PBEsol predicts that In₂Ga₂P₃As (No. 160) (-1.5% equibiaxial strain in (0001)) has an average volume per atom of 22.8 A^3/atom.

MEAM (force field) predicts that Fe2CoNi (P4/mmm) (at 5 GPa) (remark: doubtful: it relaxed to a cell whose proportions differ from the given one's by over 8%) has an average volume per atom of 11.3 A^3/atom.

r2SCAN predicts that BiNbO₄ (No. 65) has an average volume per atom of 14.1 A^3/atom. In experiments on BiNbO4 (P-1), the volume is 13.55 Å³/atom (diffraction).

PBE predicts that ScCu6Al6 (Immm) has an average volume per atom of 14.3 A^3/atom.

PET-OMAD-S (machine-learned potential) predicts that ordered Ga₀.₅Al₀.₅Sb (No. 8) (ε_[001] = +0.8%, uniaxial) has an average volume per atom of 28.9 A^3/atom.

Stillinger-Weber (force field) gives CdZn4STe4 (Imm2) an average volume per atom of 27.5 A^3/atom.

SevenNet-l3i5 (machine-learned potential) predicts that WRe (Cmmm) (+1% biaxial strain in the (100) plane) has an average volume per atom of 15.7 A^3/atom.

PBEsol predicts that ordered NiSe₀.₅S₀.₅ (No. 187) has an average volume per atom of 13.8 A^3/atom.

rev-vdW-DF2 gives ordered Sn₀.₅Ge₀.₅Se (No. 166) an average volume per atom of 25.8 A^3/atom.

PET-OMat-S (machine-learned potential) predicts that ordered Ba₀.₅Ca₀.₅Sb₂ (No. 6) (+0.8% equibiaxial strain in (001)) has an average volume per atom of 33.3 A^3/atom.

CHGNet 0.3.0 (machine-learned potential) gives B₆P (No. 166) (-2% equibiaxial strain in (101̄0)) an average volume per atom of 8.6 A^3/atom.

PET-OMat-S (machine-learned potential) predicts that Hf₂Zr₂NbC₃N₂ (No. 44) (-4.5% equibiaxial strain in (100)) has an average volume per atom of 11.4 A^3/atom.

GFN1-xTB (tight binding) gives 3C-SiC (+1% equibiaxial strain in (111)) an average volume per atom of 11.5 A^3/atom. In experiments on unstrained SiC (F-43m), the volume is 10.35 Å³/atom (diffraction).

EAM (force field) gives CoFe (No. 38) an average volume per atom of 11.4 A^3/atom. Measurements on CoFe (Pm-3m) find a volume of 11.66 Å³/atom (diffraction).

LDA gives YLuO₃ (No. 167) an average volume per atom of 13.1 A^3/atom.

optB88-vdW gives 2H-WSe2 (P63/mmc) (at 6 GPa) an average volume per atom of 19.6 A^3/atom. Experiment gives WSe2 (P63/mmc) at ambient pressure a volume of 20.15 Å³/atom (diffraction).

PET-MAD-S 1.6 (machine-learned potential) predicts that Ag₂PbSnS₄ (No. 12) (ε_[100] = -1.6%, uniaxial) has an average volume per atom of 21.2 A^3/atom.

vdW-DF-cx predicts that ordered Nb₀.₅Ta₀.₅Al₅ (No. 149) has an average volume per atom of 16.1 A^3/atom.

LDA predicts that AgGaOTe (R3m) has an average volume per atom of 17.8 A^3/atom.

MACE-MPA-0 (machine-learned potential) predicts that Fe₆CoPt₅ (No. 123) has an average volume per atom of 13.7 A^3/atom.

PBE gives BaSrTi2O6 (Pmm2) an average volume per atom of 12.8 A^3/atom.

PBE gives Sc₂O₃ (No. 160) an average volume per atom of 12.6 A^3/atom. As measured, Sc2O3 (Ia-3) has a volume of 11.80 Å³/atom (diffraction).

MACE-MPA-0 (machine-learned potential) gives LuNi₄P₂ (No. 136) (+0.75% equibiaxial strain in (100)) an average volume per atom of 12.8 A^3/atom.

PBE+D3(BJ) gives ordered W₀.₅Mo₀.₅S₂ (No. 6) an average volume per atom of 17.3 A^3/atom.